Simulation summary

HfZr₃GaSi (hafnium zirconium gallium silicide) in C2, no. 5
functional: r2SCAN
mean atomic volume: 19.7 Å³ per atom

NbPtB (niobium platinum boride) in Cmcm, no. 63, neutral vacant B site (Va_B), 30-atom cell
functional: r2SCAN
greatest distance moved by any host atom: 0.087 Å

BaMg₂Au intermetallic in R3m, no. 160, (11-20) surface, 4.8 Å film
functional: HISS
remark: doubtful: it includes the strain energy of another functional's geometry
γ_surf: 0.54 J m⁻²

ScInS₂ (scandium indium sulfide) in R-3m, no. 166, (11-20) surface, 7.4 Å film
functional: LAK
CBM depth below vacuum: 3.48 eV

Ag₂CuAl₄ intermetallic in Imm2, no. 44
functional: PBEsol
mean atomic volume: 15.4 Å³ per atom

InTaO₄ (indium tantalum oxide) in Cmmm, no. 65, (100) surface, 6.8 Å film
functional: GW (G0W0 from r2SCAN)
computed energy band gap: 4.18 eV

CaN₆ (calcium nitride) in Fddd, no. 70, Se atom occupying a N lattice site (Se_N) (2-fold site), 1 in 36
functional: PBEsol+D3(BJ)
total spin magnetic moment of the cell: 1 μ_B
largest local magnetic moment (spin contribution): 0.270 μ_B

Bi1 S8 Sb3 in Cm, no. 8
functional: HSE06+D3
computed energy band gap: 1.73 eV

Br3 Ca2 Cd1 Sb1 in P4/mmm, no. 123
functional: r2SCAN
mean atomic volume: 31.7 Å³ per atom

ScHf₃Pt₂ intermetallic, (110) film, about 8 Å thick (on the ordered crystal's own axes), with Li for the outermost Sc
functional: r2SCAN
electronic density of states near the Fermi level (within about 0.2 eV): 0.742 states/eV per atom

BaCu₂P₂ (barium copper phosphide) in P4/nmm, no. 129
functional: optPBE-vdW
electronic density of states near the Fermi level (within about 0.4 eV): 0.364 states/eV per atom

TiSnNbS₆ (titanium tin niobium sulfide) in Cm, no. 8, Bi atom occupying a Sn lattice site (Bi_Sn), 25% Bi
functional: LDA
electronic density of states near the Fermi level (within about 0.4 eV): 0.330 states/eV per atom

NiZnAs (nickel zinc arsenide) in P4/nmm, no. 129, (001) surface, 11.0 Å film
functional: PBEsol+DMFT
computed energy band gap: 0.00 eV

CaCu₂As₂ (calcium copper arsenide) in Cmme, no. 67, Zn atom occupying a Cu lattice site (Zn_Cu) (5-fold site), 1 in 12
functional: HSE06
substitution energy: 0.13 eV

SrAsH in P21/m, Si substituting for As, 1 in 16
functional: vdW-DF-cx
remark: doubtful
total spin magnetic moment of the cell: 0.500 μ_B
largest local magnetic moment (spin contribution): 0.258 μ_B

ordered Hg₀.₇₅Zn₀.₂₅Se₀.₂₅Te₀.₇₅ in Pmm2, no. 25
functional: HSE06
mean atomic volume: 32.1 Å³ per atom

Ca2MgPAs in Cmc21
functional: HSE06
mean atomic volume: 24.6 Å³ per atom

Al3 B4 C1 Ga1 N7 in P1, no. 1, close pair
functional: LDA
remark: doubtful: the cells may differ in a second way, such as a distortion that only some of them made, so their differences needn't come from the stated change
computed widest band gap in the vicinity of the Fermi level: 2.535 eV
computed energy separation between the highest filled and lowest empty states: 2.535 eV

C40 NbSi₂
functional: SevenNet-0 (machine-learned potential)
formation energy per atom: -0.56 eV per atom
measured: formation enthalpy -161 kJ/mol (give or take 0.017, at 298 K)

ordered WS₁.₅Te₀.₅ in C2/m, no. 12
functional: LDA
remark: doubtful: it includes the strain energy of another functional's geometry
formation energy per atom: -0.78 eV per atom

Al3 As1 Bi1 Ga1 P2 in Cm, no. 8
functional: GFN1-xTB (tight binding)
mean atomic volume: 25.1 Å³ per atom

As1 Ge3 La1 Rh6 in P-6m2, no. 187, Zn atom occupying a Ge lattice site (Zn_Ge), 1 in 9
functional: HSE06
remark: doubtful
substitution energy: 1.17 eV

Tl2WCl4Br2 in C2/m, neutral Br vacancy, 36-atom cell
functional: HSE06
remark: doubtful: the cells may be in different spin or electronic states, so their differences needn't come from the stated change
electronic density of states near the Fermi level (within about 0.4 eV): 0.401 states/eV per atom

YCu₂As₂ (yttrium copper arsenide) in P-3m1, no. 164, (11-20) surface, 4.0 Å film
functional: N12
electronic density of states near the Fermi level (within about 0.2 eV): 0.637 states/eV per atom

Ba2SrIn2As4 in C2/m
functional: LDA
remark: doubtful: it includes the strain energy of another functional's geometry
formation energy per atom: -0.95 eV per atom

ordered In₀.₅Ga₀.₃₇₅Al₀.₁₂₅Se in P-42m, no. 111, Zn atom occupying an In lattice site (Zn_In), 1 in 8
functional: HSE06
electronic density of states near the Fermi level (within about 0.4 eV): 0.063 states/eV per atom

D022 VAl3 in I4/mmm, Mn substituting for Al (site 1 of 2), 3.7% Mn
functional: r2SCAN
length of lattice vector a: 3.753 Å
c-axis length: 8.223 Å
average nearest-neighbor distance at the 12-coordinate dopant site: 2.732 Å
lattice volume change on a per-atom basis: 0.229 %

Nb₃Rh₇ intermetallic in P-1, no. 2, neutral N interstitial (Nᵢ), 30-atom cell
functional: r2SCAN
greatest distance moved by any host atom: 0.221 Å

TaMoN in P4/nmm, Au substituting for Mo, 1 in 8
functional: HSE06
electronic density of states near the Fermi level (within about 0.4 eV): 0.281 states/eV per atom

(100) As2 P1 Pd8 surface in C2/m, no. 12, 13.5 Å film
functional: r2SCAN
work function Φ: 4.73 eV

Ta₂Nb₃VC₃ (tantalum niobium vanadium carbide) in P3m1, no. 156, Ti atom occupying a vanadium lattice site (Ti_V), 1 in 4
functional: SevenNet-l3i5 (machine-learned potential)
substitution energy: -0.83 eV

Ca₂Ir₂Al₃ intermetallic in C2/m, no. 12, neutral Ca antisite on the Al site (Ca_Al) (next to 2 Al and 4 Ir), 28-atom cell
functional: r2SCAN
electronic density of states near the Fermi level (within about 0.4 eV): 0.453 states/eV per atom